Calculated properties

DyMoO3 (Pnma) was studied in r2SCAN+U (remark: 4f levels left out), where its theoretical minimum vertical gap between the valence and conduction bands equals 3.17 eV.

Ba13Sn5Te12 (#164) was studied in PBEsol, where its heat of formation equals -1.48 eV per atom.

PrOs4P12 (#204) was studied in r2SCAN, where its modulus of rigidity (G) equals 121 GPa and its elastic modulus equals 299 GPa.

CoZn3 (P63/mmc) was studied in r2SCAN, quasi-harmonic to first order, where its direction-averaged linear expansion coefficient αL(300 K) computed with the r2SCAN functional equals 17.8 ppm/K, its r²SCAN mean coefficient of linear thermal expansion (CLTE) between 300 and 1000 K equals 18.2 ppm/K, its r2SCAN Grüneisen parameter γ at 300 K equals 1.94 and its r2SCAN thermal pressure coefficient at 300 K equals 6.04 MPa/K.

Within a Pourbaix diagram (r2SCAN, with tabulated energies of ions and oxides), Cu3GaS4 (#121) (pH: 7) is found to have an energy above the Pourbaix hull at pH = 7 and E = 0.2 V of 0.00 eV per atom, a fraction of non-O, non-H atoms dissolved or released as gas at pH 7 and 0.2 V of 0.00 % and a volume of oxygen-bearing solid decomposition products relative to the original volume at 0.2 V and pH 7 of 0.0.

Within PBEsol, Sc2CrC3 (#194) (remark: the magnetic order is undecided) is found to have a total magnetic moment per atom of 0.00 μB per atom.

Within r2SCAN, Sc4GaGe3O4 (0 0 1) (#111) is found to have an E_surf of 1.12 J/m2.

Within r2SCAN, Zn3GaAl4 (#166) is found to have an atomic volume of 15.5 Å3/atom.

ordered Rb0.5K0.5Te (#189) was studied in an independent-particle absorption spectrum (r2SCAN+rVV10, shifted to HSE06's gap), where its theoretical absorption onset offset E_onset − Eg equals 1.91 eV, its birefringence value (Δn) at λ = 589 nm equals 1.156 and its 589 nm refractive index equals 2.37.

Heusler YPd2Sn (spin-orbit: if heavy) was studied in Eliashberg theory (on r2SCAN's linear response, with PBEsol's spin-orbit correction), where its clean-limit coherence length (r2SCAN, with any SOC correction) equals 31 nm, its spread of the SC gap Δ(k) over the FS (r2SCAN, incl. any SOC correction) equals 51 % and its λ × mean-squared phonon energy from r2SCAN (SOC correction included, if any) equals 62 meV².

rock-salt AmO was studied in r2SCAN (remark: the magnetic order is undecided), where its total magnetic moment per atom equals 0.00 μB per atom.

MgWMoN4 (#10) was studied in r2SCAN, where its modulus of rigidity (G) equals 216 GPa and its elastic modulus equals 523 GPa.